Computed values

strontium tantalum oxide (SrTa₂O₆) [P3̄1m]; B1WC; calculated VBM–CBM gap 5.9 eV [experiment: SrTa2O6 (Pnma): band gap = 4.4 eV (powder, diffuse-reflection absorption spectroscopy)]
Hg [P6₃/mmc], (101̄1) face, 10.0 Å thick film; HISS; calculated VBM–CBM gap 0.0 eV [experiment: bulk Hg (solid, R-3m): band gap = 0 eV (a metal, no gap)]
magnesium zirconium titanium oxide (MgZrTiO₅) [C2/m], (001) face, 10.2 Å thick film; HSE06; calculated VBM–CBM gap 3.6 eV
ordered Si₀.₅Ge₀.₅ [P4₁22], (001) face, film thickness: 12.5 Å, termination: H; optB86b-vdW; calculated VBM–CBM gap 1.0 eV [experiment: Si0.5Ge0.5 (alloy, amorphous): optical gap = 1.45 eV (film, hydrogenated a-Si,Ge:H, about 50 at.% Ge, glow discharge, Tauc plot)]
strontium zinc bismuth antimonide (SrZnBiSb) [I4/mmm], (100) face, 4.5 Å thick film; r2SCAN; calculated VBM–CBM gap 0.6 eV
La4PAs3 [Cmmm]; HSE12s; calculated VBM–CBM gap 0.0 eV
magnesium sulfide (MgS₂) [R3̄m], (112̄0) face, 9.8 Å thick film; HSE06@PBE; calculated VBM–CBM gap 2.1 eV
Ga₃Co₄CaSrB [C2]; PBEsol; calculated VBM–CBM gap 0.0 eV
yttrium zirconium nitride (YZr₂N₃) [P3̄m1]; r²SCAN+SOC; calculated VBM–CBM gap 0.0 eV
Pd3PtSn8 [Pm-3m]; LAK; calculated VBM–CBM gap 0.0 eV
CuBO₂ [I4̄2d], (110) face, 6.1 Å thick film; HSE06; calculated VBM–CBM gap 3.4 eV
titanium palladium antimonide (Ti₆PdSb) [Pm3̄]; HSE06; calculated VBM–CBM gap 0.0 eV
Au₈Ag₃ intermetallic, (100) film, ~13 Å slab cut parallel to {510} of the cubic parent structure, with Pt occupying the outermost Au sites; PBEsol; calculated VBM–CBM gap 0.0 eV
SiSTe [P2₁/c], sheet, 2-layer; TASK; calculated VBM–CBM gap 3.1 eV
CdHg4Se3Te2 [Imm2], (100) surface, 8.9 Å film; HSE06; calculated VBM–CBM gap 1.3 eV
RaAs₂O₆ [P3̄1m], (112̄0) face, 9.9 Å thick film; PBEsol (remark: doubtful: the cell isn't fully relaxed); calculated VBM–CBM gap 2.9 eV
cesium potassium iridium hydride (Cs₂KIrH₆) [Fm3̄m]; SCAN; calculated VBM–CBM gap 3.0 eV
MgRb₂Cl₂Br₂ [I4/mmm], (100) face, 12.5 Å thick film; PBEsol+D3(BJ); calculated VBM–CBM gap 3.5 eV
Zn₃S₂Te [Imm2]; MS1; calculated VBM–CBM gap 1.5 eV
yttrium carbide (Y₃C₂) [R3̄m]; HSE06; calculated VBM–CBM gap 0.0 eV
lanthanum rhodium selenide (La₃RhSe₂) [I4/mmm]; HSE06; calculated VBM–CBM gap 0.0 eV
Ti₃Mo intermetallic [Imma], (110) face, 6.8 Å thick film; optB88-vdW; calculated VBM–CBM gap 0.0 eV
GaRbSbH [P3m1], (112̄0) face, 6.5 Å thick film; r2SCAN; calculated VBM–CBM gap 1.4 eV
Ir₇Rh₃ intermetallic [C2/m]; optB86b-vdW; calculated VBM–CBM gap 0.0 eV
TiAgIn intermetallic [P6₃/mmc]; HSE12s; calculated VBM–CBM gap 0.0 eV
NiAl₃ intermetallic [Pnma]; r2SCAN; calculated VBM–CBM gap 0.0 eV [experiment: band gap = 0 eV (metallic, no gap)]
ordered Cd₀.₁Hg₀.₁Zn₀.₈Se₀.₆Te₀.₄ [C2]; r²SCANh; calculated VBM–CBM gap 1.5 eV
Y2SnTe4 [C2/m]; PBEsol; calculated VBM–CBM gap 0.3 eV
calcium gold silver nitride (Ca₄AuAgN₂) [Amm2], (010) face, 7.0 Å thick film; HISS; calculated VBM–CBM gap 0.3 eV
TiNbV [P4/nmm]; PBEsol; calculated VBM–CBM gap 0.0 eV
Sr₂TeH₂ [I4/mmm]; N12-SX; calculated VBM–CBM gap 2.3 eV
Sr2YAgSe4 [P2/m]; HSE06; calculated VBM–CBM gap 1.7 eV